Simulation summary

compound & symmetry & system & method & remark & result & experimental value \\
\hline
NiCuSb2 & P-3m1 & (11-20) surface, 8.1 Å film & GGA-PBEsol & - & surface energy 0.9 J/m2 & - \\
YSc2N3 & I4/mmm & (110) surface, 9.3 Å film & GGA-PBEsol & - & mean distance to the nearest neighbour 2.205 Å; distance between the film's outermost nuclei 7.131 Å; shortest distance between two atoms 2.142 Å & - \\
B2 potassium iodide(110) surface & - & 15.4 Å thin film & optB86b-vdW & - & ionization potential 5.1 eV & KI (Fm-3m): ionisation energy 7.19 eV (photoelectric threshold) \\
Pt2S2SeTe & P3m1 & - & r²SCAN & doubtful: it includes the strain energy of another functional's geometry & formation energy -0.4 eV/atom & - \\
rock salt hafnium nitride & Fm-3m, no. 225 & S(N), site fraction 1/16 & GGA-PBE & doubtful & substitution energy 2.9 eV & - \\
SnSi2O6 & C2/c, no. 15 & - & WC & - & calculated band gap 3.0 eV & - \\
GaAl4As4Sb & R3m & (11-20) surface, 4.1 Å film & GGA-PBE & - & surface energy 0.5 J/m2 & - \\
InBP2(11-20) surface & R3m, no. 160 & 3.6 Å thin film & r²SCAN & - & ionization potential 5.5 eV & - \\
Ru2GeSi & P21 & - & GGA-PBEsol & doubtful: the gap is so narrow that the bands may be crossed or inverted & calculated band gap 0.1 eV & RuSi0.5Ge0.5 (alloy, P213): band gap 0.2 eV (electrical transport) \\
boron nitride (BN) & P-6m2, no. 187 & 2D slab, 3L & HSE & - & calculated smallest direct gap 5.932 eV & BN (hexagonal (layered), P63/mmc): smallest direct gap 6.42 eV (film, 300 K, photocurrent excitation spectroscopy) \\
ScNi6C2S2 & Pm, no. 6 & - & GGA-PBEsol & - & formation energy -0.3 eV/atom & - \\
ordered Zr0.5Ti0.5Si & - & slab model of the (010) surface, film thickness ~14 Å, plane indexed on the ordered lattice & GGA-PBE & - & density of states within about 0.2 eV of the Fermi level 0.566 states/eV per atom & - \\